{"compound": "LaAl2", "space_group": "Cmmm", "method": "PBE+D3(BJ)", "E_form [eV/atom]": -0.30, "experiment": "LaAl2 (Fd-3m): formation enthalpy -36 kcal/mol (298 K)"}
{"compound": "HfTiGe2", "space_group": "Cmmm", "system": "(100) plane strained biaxially by +1.5%", "method": "PET-MAD-S 1.6 (machine-learned potential)", "volume per atom [A^3/atom]": 17.5}
{"compound": "zinc-blende SnC", "method": "GW (G0W0 from PBE)", "computed bandgap energy [eV]": 1.05}
{"compound": "half-Heusler MnPtSn", "space_group": "F-43m", "method": "PBEsol", "magnetization M [μB per atom]": 1.17, "experiment": "saturation moment per atom 1.17 μB (ground state)"}
{"compound": "TaWMo", "space_group": "I4mm", "method": "EAM (force field)", "volume per atom [A^3/atom]": 16.4}
{"compound": "Ba2ZrTiO6", "space_group": "P4mm", "system": "(110) plane strained biaxially by -3%", "method": "GW (G0W0 from PBE)", "computed bandgap energy [eV]": 4.09, "experiment": "unstrained Ba2ZrTiO6 (alloy, Pm-3m): band gap 3.3 eV (diffuse reflectance)"}
{"compound": "monoclinic InGaO3", "system": "(001) plane strained biaxially by +3%", "method": "PBE+D3(BJ)", "computed direct gap Eg,dir [eV]": 1.335, "experiment": "unstrained InGaO3 (β-Ga2O3 type, C2/m): band gap 3.3 eV (approximate)"}
{"compound": "SiC", "space_group": "R-3m", "system": "-1.6% [11-20] uniaxial strain", "method": "PBE", "a [Å]": 3.091, "c-axis lattice parameter [Å]": 16.05, "volumetric mass density [g/cm3]": 3.038, "mean nearest-neighbor separation [Å]": 1.753, "shortest center-to-vertex distance in the C coordination polyhedron [Å]": 1.610, "maximum first-shell bond length around carbon [Å]": 1.610, "experiment": "unstrained SiC (phase not stated): density 3211 kg/m³"}
{"compound": "Li2TaNbS6", "space_group": "R-3", "system": "-0.5% [0001] uniaxial strain", "method": "SevenNet-0 (machine-learned potential)", "strain energy Es [meV/atom]": 0.144, "applied uniaxial stress (σ > 0 for tension) [GPa]": -0.483}
{"compound": "Li4SnSiSb4", "space_group": "Amm2", "method": "PBEsol", "volumetric mass density [g/cm3]": 4.685, "mean nearest-neighbor separation [Å]": 2.711, "a [Å]": 14.34, "b lattice parameter [Å]": 3.134, "c-axis lattice parameter [Å]": 10.43, "d_avg (Sb site to first-shell neighbours) [Å]": 2.902}
{"compound": "W2Fe4O9", "space_group": "P-3c1", "method": "r²SCAN", "magnetization M [μB per atom]": 0.93}
{"compound": "InGaSSe", "system": "isolated sheet", "method": "PBEsol", "electron band mass [m₀]": 0.20}
{"compound": "Al3B3N4Sb2", "space_group": "P3m1", "method": "TPSS", "remark": "doubtful: it includes the strain energy of another functional's geometry", "E_form [eV/atom]": 0.06}
{"compound": "GaSe", "system": "isolated sheet", "method": "r²SCAN", "E_vac − E_CBM [eV]": 3.59}
{"compound": "Ga3NSb2", "space_group": "I-4m2", "method": "LDA", "near-Fermi-level density of states (DOS, window half-width ≈ 0.2 eV) [states/eV per atom]": 0.328}
{"compound": "TaVO4", "space_group": "P-42_1m", "system": "FM ordering", "method": "r2SCAN+rVV10", "remark": "doubtful: it includes the strain energy of another functional's geometry", "E_form [eV/atom]": -3.01}
{"compound": "In2SeS", "space_group": "P2_1/m", "method": "PBE+D3(BJ)", "a [Å]": 4.410, "b lattice parameter [Å]": 4.056, "c-axis lattice parameter [Å]": 11.00, "volumetric mass density [g/cm3]": 5.751, "mean nearest-neighbor separation [Å]": 2.621, "lattice angle β of the conventional cell [degrees]": 91.07}
{"compound": "cubic Li3Bi", "space_group": "Fm-3m", "method": "PET-MAD-S 1.6 (machine-learned potential)", "volume per atom [A^3/atom]": 18.7}
{"compound": "CuIn4GaS8", "space_group": "F-43m", "method": "LDA", "bulk modulus B0 [GPa]": 85}
{"compound": "WO3", "space_group": "Pm-3m", "method": "PBE", "remark": "doubtful", "direction-averaged hole mass mh (harmonic mean) [m₀]": 1.742}
{"compound": "ZnIn2Se4", "space_group": "I-4", "method": "r²SCAN", "volume per atom [A^3/atom]": 27.5, "experiment": "volume 26.60 Å³/atom (diffraction)"}
{"compound": "InAlTe2", "space_group": "R-3m", "method": "r²SCAN", "near-Fermi-level density of states (DOS, window half-width ≈ 0.2 eV) [states/eV per atom]": 0.149}
{"compound": "NbRh", "space_group": "Pmma", "system": "-1% [010] uniaxial strain", "method": "PBE", "near-Fermi-level density of states (DOS, window half-width ≈ 0.2 eV) [states/eV per atom]": 0.995, "mean Fermi speed [10⁵ m/s]": 4.085}
{"compound": "InGaAlSb3", "space_group": "P3m1", "system": "+2.4% [11-20] uniaxial strain", "method": "PBEsol", "⟨ε⊥⟩ [%]": -0.683}
{"compound": "GeSnC2", "space_group": "R3m", "method": "PET-OMAD-S (machine-learned potential)", "volume per atom [A^3/atom]": 14.3}
{"compound": "La2GaAlSe6", "space_group": "C2/m", "method": "MACE-MPA-0 (machine-learned potential)", "remark": "doubtful: it relaxed to a cell whose proportions differ from the given one's by over 8%; without LO-TO splitting", "highest-frequency Γ mode without LO–TO splitting [1/cm]": 307}
{"compound": "MgCdZn2O4", "space_group": "Cm", "method": "PBEsol", "E_form [eV/atom]": -1.65}
{"compound": "moschelite (HgI)", "system": "-0.75% [100] uniaxial strain", "method": "rev-vdW-DF2", "strain energy Es [meV/atom]": 0.017, "applied uniaxial stress (σ > 0 for tension) [GPa]": -0.061}
{"compound": "cubic perovskite YAlO3", "system": "under 2.5 GPa pressure", "method": "PBEsol", "computed bandgap energy [eV]": 2.82}
{"compound": "PtCo3Si4", "space_group": "R3", "method": "MACE-MPA-0 (machine-learned potential)", "volume per atom [A^3/atom]": 11.7}
{"compound": "TlAlCO", "space_group": "P6_3mc", "method": "PBEsol", "volume per atom [A^3/atom]": 13.3}
{"compound": "Mo2S3Te", "space_group": "P-3m1", "system": "P3m1-ordered, unlike-pair fraction 5%", "method": "PBE", "remark": "doubtful: it includes the strain energy of another functional's geometry", "E_form [eV/atom]": -0.67}